{"formula": "strontium vanadium oxide (Sr4V4O11)", "sg": "No. 6", "xc": "r²SCAN+U", "volume [Å³/atom]": 12}
{"formula": "L12 TiPd3", "xc": "DFT (r2SCAN)", "volume [Å³/atom]": 15, "experiment": "volume = 13.94 Å³/atom (diffraction)"}
{"formula": "La-Y-Cu compound La4YCu", "sg": "No. 63", "xc": "DFT (r2SCAN)", "volume [Å³/atom]": 33}
{"formula": "Al3Ti4Ta2NbO20", "sg": "No. 30", "xc": "DFT (r2SCAN)", "volume [Å³/atom]": 10}
{"formula": "strontium indium oxide (SrIn4O6)", "sg": "No. 63", "xc": "DFT (r2SCAN)", "volume [Å³/atom]": 14}
{"formula": "lithium aluminum oxide (LiAlO2)", "sg": "No. 166", "xc": "DFT (r2SCAN)", "volume [Å³/atom]": 10, "experiment": "LiAlO2 (P41212): volume = 10.43 Å³/atom (345 K, diffraction)"}
{"formula": "BaZnCl2F2", "sg": "No. 36", "xc": "DFT (r2SCAN)", "volume [Å³/atom]": 20}
{"formula": "ordered Sn0.5Ge0.5Te0.5Se0.5", "sg": "No. 8", "xc": "DFT (r2SCAN)", "volume [Å³/atom]": 28}
{"formula": "RhSiTe", "sg": "Pbca", "xc": "HSEsol", "volume [Å³/atom]": 18}
{"formula": "scandium gallium carbide (Sc2GaC)", "sg": "No. 194", "xc": "DFT (r2SCAN)", "volume [Å³/atom]": 17}
{"formula": "Ti-Mn-Fe-Ga compound Ti3MnFe8Ga4", "sg": "No. 99", "xc": "DFT (r2SCAN)", "volume [Å³/atom]": 13}
{"formula": "Li3BC2", "sg": "No. 164", "xc": "vdW-DF-cx", "volume [Å³/atom]": 10}